At the BEEF-vdW level, a Ga-for-Cu substitution in cubic CuPt<sub>7</sub> (space group Fm-3m) (1/4 substitution) shows a density of states within about 0.4 eV of the Fermi energy of 1.183 states/eV per atom.
According to GGA-PBEsol, the tetragonal CoGaMo (100) surface (space group I4mm) (11.0 Å slab) has a density of states within about 0.2 eV of the Fermi energy of 0.853 states/eV per atom, a spin polarization P close to the Fermi level of -5.44 % and a maximum site-projected spin moment of 0.882 μ_B.
According to r²SCAN, TaMoS2Se2 (space group P3m1) has a density of states within about 0.4 eV of the Fermi energy of 0.338 states/eV per atom.
At the GGA-PBEsol level, a Be-for-Si substitution in tetragonal B<sub>2</sub>Fe<sub>5</sub>Si (space group I4/mcm) (1/4 substitution) (remark: doubtful: it relaxed to a cell whose proportions differ from the given one's by over 8%) shows an energy of substitution of 0.83 eV.
According to GGA-PBEsol, monoclinic Ba<sub>4</sub>PPt (space group C2/c) has a density of states within about 0.4 eV of the Fermi energy of 0.865 states/eV per atom, an isotropic shear modulus μ (Hill approximation) of 8.17 GPa, a Young's modulus (Voigt–Reuss–Hill average) of 20.68 GPa, a Poisson's ratio (Voigt–Reuss–Hill average) of 0.266, a v<sub>L</sub> (polycrystal) of 2.307 km s⁻¹ and a speed of sound (shear waves, polycrystal) of 1.302 km s⁻¹.
At the r²SCAN level, the rhombohedral CoCu<sub>5</sub>Sn<sub>6</sub> (11-20) surface (space group R-3) (3.5 Å slab) shows a WF of 4.39 eV.
At the r²SCAN level, neutral interstitial Ar in tetragonal Mg<sub>3</sub>RuSc<sub>4</sub> (space group P4/mmm) (32-atom supercell, elemental reference states) shows a formation energy E<sub>f</sub> of 5.23 eV.
At the HSE12 level, a Hf-for-Zr substitution in tetragonal AlScZr<sub>2</sub> (space group P4/mmm) (dopant: Hf, 6.25%) shows a density of states within about 0.4 eV of the Fermi energy of 0.811 states/eV per atom.
At the SevenNet-0 (machine-learned potential) level, orthorhombic Pt<sub>3</sub>Rb<sub>2</sub>S<sub>4</sub> (space group Fmmm) shows an E<sub>f</sub> of -0.73 eV per atom.
According to HSE12s, a neutral Ta-on-Cr antisite defect in tetragonal CrMoTa<sub>4</sub> (space group P4/mmm) (simulation box of 24 atoms) has a density of states within about 0.4 eV of the Fermi energy of 0.868 states/eV per atom.
At the LDA level, rhombohedral Au<sub>3</sub>RbSn (space group R3m) shows a density of states within about 0.4 eV of the Fermi energy of 0.198 states/eV per atom.
According to HSE, a neutral vacancy on the As sublattice (site 3 of 4) in monoclinic Al<sub>8</sub>As<sub>4</sub>P<sub>3</sub>Sb (space group Pm) (simulation box of 64 atoms) has an average displacement of first-nearest-neighbor atoms away from the defect site of -0.277 Å and a maximum host-atom displacement of 0.401 Å.
At the GGA-PBEsol level, rhombohedral RbScTe<sub>2</sub> (space group R-3m) (remark: without LO-TO splitting) shows a highest optical phonon frequency at Γ of 234 cm^-1.
According to GGA-PBEsol, a (100) film of Ta4Ga2C (about 7 Å thick (on the ordered crystal's own axes), with Ti for the outermost Ta) has a WF of 4.23 eV.
At the r2SCAN0 level, Cs2NaCeCl6 (space group Fm-3m) shows a theoretical E<sub>LUMO</sub> − E<sub>HOMO</sub> of 5.978 eV and a maximum site-projected spin moment of 0.984 μ_B.
In the lab, GaMn3 (I4/mmm) shows an ordered moment of 2 μB (powder, for Mn, neutron diffraction). According to GGA-PBEsol, hexagonal GaMn<sub>3</sub> (space group P6<sub>3</sub>/mmc) (remark: not the ground state) has a density of states within about 0.2 eV of the Fermi energy of 1.501 states/eV per atom, a spin polarization P close to the Fermi level of 62.27 % and a maximum site-projected spin moment of 1.023 μ_B.
According to HSE, tetragonal CdS<sub>2</sub>Zn (space group P-4m2) has a theoretical largest energy gap near the Fermi level of 2.530 eV and a theoretical E<sub>LUMO</sub> − E<sub>HOMO</sub> of 2.530 eV.
At the HSE level, a neutral Si vacancy (site 2 of 3) in Sr2Mg5Si3 (space group P4mm) (30-atom cell) shows a density of states within about 0.4 eV of the Fermi energy of 0.209 states/eV per atom.
At the GGA-PBEsol level, the cubic CrH<sub>6</sub>K<sub>2</sub>Na (110) surface (space group Fm-3m) (5.7 Å slab) shows a net magnetization of 0.30 μ_B/atom.
According to HSE, the tetragonal SiTi<sub>8</sub> (100) surface (space group I4/mmm) (17.2 Å slab) has a theoretical band gap of 0.00 eV.
According to BEEF-vdW, the orthorhombic CCr<sub>3</sub>Ga (110) surface (space group Cmcm) (10.9 Å slab) (remark: doubtful: it includes the strain energy of another functional's geometry) has a surface energy γ of 2.36 J m⁻².
According to r2SCAN+D3(BJ), the tetragonal V<sub>8</sub>W (101) surface (space group I4/mmm) (8.5 Å slab) has a surface energy γ of 3.44 J m⁻².
At the HSE level, neutral interstitial Li in monoclinic BGaIn<sub>2</sub>P<sub>4</sub> (space group Pm) (simulation box of 32 atoms) shows a theoretical largest energy gap near the Fermi level of 0.264 eV, a theoretical E<sub>LUMO</sub> − E<sub>HOMO</sub> of 0.264 eV and a maximum site-projected spin moment of 0.265 μ_B.
At the r2SCAN+D4 level, orthorhombic La<sub>2</sub>PTe (space group Pmmn) shows a density of states within about 0.4 eV of the Fermi energy of 0.392 states/eV per atom.
According to HSE, a (001) film of RbNaCdO2 (about 7 Å thick (on the ordered crystal's own axes)) has a theoretical lowest direct bandgap of 2.618 eV.
At the r2SCANh level, tetragonal Ba<sub>2</sub>F<sub>2</sub>GeTe<sub>2</sub> (space group P-4m2) shows a theoretical largest energy gap near the Fermi level of 1.251 eV and a theoretical E<sub>LUMO</sub> − E<sub>HOMO</sub> of 1.251 eV.
At the r²SCAN level, Mg2Ag2Ga2Se5I (space group P1) (close pair) (remark: doubtful) shows a pair interaction energy E<sub>int</sub> (negative values indicate attraction) of -0.785 eV.
At the TASK level, monoclinic IrPSb (space group P2<sub>1</sub>/c) (remark: doubtful) shows a hole effective mass (harmonic mean over directions) of 0.327 m0.
At the TM level, the tetragonal HfN<sub>5</sub>Ti<sub>4</sub> (110) surface (space group I4/mmm) (6.4 Å slab) shows a WF of 2.66 eV.
At the r2SCAN+SOC level, Au5Ag6Cu (space group Immm) shows a density of states within about 0.4 eV of the Fermi energy of 0.261 states/eV per atom.
According to PET-OMAD-S (machine-learned potential), monoclinic P<sub>2</sub>SSc<sub>4</sub>Se (space group C2/c) has a K<sub>0</sub> of 95 GPa.
According to r2SCAN+rVV10, the (001) surface of CuCo2As2O8 (space group P-1) (6.2 Å film) has an ionization potential of 6.56 eV.